Computed values

Formula & Space group & System & Theory & Remark & Result & measured \\
\hline
rhombohedral CdMgO$_6$Sn$_2$ & No. 146 & aluminum on the tin site (site 1 of 2), x_Al = 25% & r2SCANh & - & calculated widest gap near the Fermi level 2.928 eV; calculated gap between filled and empty levels 0.000 eV; net spin moment of the cell 1 μB; largest spin moment on one atom 0.129 μB & - \\
6H-lead diiodide & - & tellurium on the iodine site (site 3 of 6), on 1 of 24 sublattice sites & DFT-PBEsol & - & calculated widest gap near the Fermi level 1.796 eV; calculated gap between filled and empty levels 0.024 eV & undoped PbI2 (hexagonal, P-3m1): band gap = 2.3 eV (300 K, direct) \\
trigonal SSe$_2$Zn$_3$ & No. 156 & - & DFT (LDA) & - & calculated widest gap near the Fermi level 1.045 eV; calculated gap between filled and empty levels 1.045 eV & - \\
M-type yttrium tantalate & - & zirconium on the yttrium site, on 1 of 4 sublattice sites & r2SCAN+rVV10 & - & calculated widest gap near the Fermi level 3.830 eV; calculated gap between filled and empty levels 0.071 eV & undoped YTaO4 (C2/c): band gap = 5.0 eV (transmittance) \\
triclinic BLaN$_2$ & No. 2 & neutral boron interstitial, 24-atom supercell & DFT-r2SCAN & - & calculated widest gap near the Fermi level 0.554 eV; calculated gap between filled and empty levels 0.417 eV & - \\
Ag5PS4Cl2 & Amm2 & - & vdW-DF-C09 & - & calculated widest gap near the Fermi level 1.577 eV; calculated gap between filled and empty levels 1.577 eV & band gap = 2.71 eV (powder, UV-vis-NIR diffuse reflectance) \\
trigonal Mo$_4$S$_5$Se$_3$ & No. 156 & - & GFN1-xTB (tight binding) & doubtful: it relaxed to a cell whose proportions differ from the given one's by over 8% & calculated widest gap near the Fermi level 0.477 eV; calculated gap between filled and empty levels 0.477 eV & - \\
monoclinic HgMg$_3$S$_3$Se & No. 6 & - & PBE+D3(BJ) & - & calculated widest gap near the Fermi level 1.494 eV; calculated gap between filled and empty levels 1.494 eV & - \\